As measured, SiO2 (P42/mnm) has a C44 of 252 GPa (stishovite (rutile structure), 298 K), a Poisson's ratio of 0.217 (stishovite, 298 K, isotropic aggregate average from single-crystal elastic constants), a longitudinal speed of sound of 11.92 km/s (stishovite, 300 K), a transverse speed of sound of 7.12 km/s (stishovite, polycrystal, 298 K, ultrasonic interferometry) and a Debye temperature of 1183 K (single crystal, from elastic constants, mean sound speed from measured single-crystal elastic constants). When stishovite (silicon dioxide) [P4₂/mnm, tetragonal] is calculated with GGA-PBEsol, the elastic stiffness coefficient c44 is 241.2 GPa, the highest Gamma-point phonon wavenumber of the calculated cell is 926.2 cm⁻¹, the νH is 0.210, the polycrystalline longitudinal elastic wave velocity vl is 11.67 km s⁻¹, the polycrystalline shear wave velocity is 7.074 km s⁻¹ and the Debye temperature from elastic constants is 1170 K.
In the lab, unstrained GaAs (F-43m) shows a hole mobility of 400 cm²/(V s) (low field). In the lab, unstrained GaAs (cubic, F-43m) shows an electron mobility of 8500 cm²/(V s) (300 K). When cubic gallium(III) arsenide (biaxially strained by -3% in the (111) plane) is calculated with PBEsol on HSE06 bands + spin-orbit coupling, the electron mobility averaged over all directions at room temperature is 2438 cm²/(V s), the average electron mobility in the strained plane at room temperature is 2216 cm²/(V s), the electron mobility perpendicular to the strained plane at room temperature is 2884 cm²/(V s), the isotropically averaged hole mobility (T = 300 K) is 975.0 cm²/(V s), the mean mobility of holes parallel to the strained plane at room temperature is 1315 cm²/(V s) and the out-of-plane hole mobility at room temperature (normal to the strain plane) is 295.6 cm²/(V s).